Formula, Space group, Method, Cell volume per atom [Å³ per atom], lab value
rhombohedral RbGeBr3, R3m, r2SCAN, 36.1, RbGeBr3 (Pna21): volume 34.80 Å³/atom (diffraction)
Ca2BiF7, I4/mmm, HSE06, 12.8, -